Calculated properties

formula; symmetry; system; functional; remark; result; experimental value
TiSnS3Se; P3m1, #156; antimony-for-tin substitution, on 1 of 4 sublattice sites; PBE+D3(BJ); -; ΔE_sub 0.98 eV; -
BiSbS3; R3m, #160; ultrathin sheet, 2L; PBE+D3(BJ); -; "average nearest-neighbor distance ⟨dNN⟩ 2.735 angstrom; vertical distance between the top and bottom atoms 15.72 angstrom; average layer-to-layer distance 9.156 angstrom"; -
Cs2O6BrCl; Cm, #8; -; DFT (PBEsol); without LO-TO splitting; maximum zone-center phonon frequency (no LO-TO splitting) 914 1/cm; -
Pb2TeS; R-3m; C substituting for S, under -1.5% of biaxial strain in the (0001) plane ({111} on the underlying cubic axes), 1 in 7; DFT (PBEsol); doubtful; "M_tot per cell 0.492 Bohr magnetons; largest local spin magnetic moment μ_spin 0.115 Bohr magnetons"; -
InGaS3; R32, #155; -; SevenNet-l3i5+D3(BJ) (machine-learned potential); -; lowest q = 0 optical phonon frequency ν_opt (minus sign if imaginary) 46.57 1/cm; -
(1 1 0)-oriented L21 Ru2TiSn surface; -; 8.8 Å thin film; DFT-LDA; doubtful; average DOS within approximately ±0.2 eV of the Fermi level 0.590 states/eV per atom; -
D0c Pt3Al; -; -; PET-OMAD-S (machine-learned potential); -; enthalpy of formation -0.71 eV per atom; Pt3Al (P4/mbm): formation enthalpy = -280 kJ/mol (quoted from the de Boer 1988 and Pretorius 1991 compilations)
Li2NiW2O8; P-1, #2; neutral tungsten vacancy, periodic cell with 26 atoms; MS2; doubtful; calculated largest energy gap near the Fermi level 0.684 eV; -
rock-salt PbTe; Fm-3m, #225; neutral interstitial hydrogen atom, periodic cell with 32 atoms; DFT (PBEsol); -; largest displacement magnitude among host-lattice atoms 0.272 angstrom; -
(11-20)-oriented InGaBAs3 surface; P3m1, #156; 5.9 Å thin film; DFT-LDA; -; E_vac − E_VBM 4.95 eV; -
BaPbTiSnO6; F-43m, #216; -; MACE-MPA-0 (machine-learned potential); -; cell volume per atom 13.5 Å³/atom; -
(1 1 0)-oriented zinc-blende ZnS surface; F-43m, #216; 9.5 Å thin film; PBEsol+D3; -; conduction band minimum below the vacuum level 3.65 eV; electron affinity = 3.8 eV ((110) face, photoemission ionisation energy minus band gap)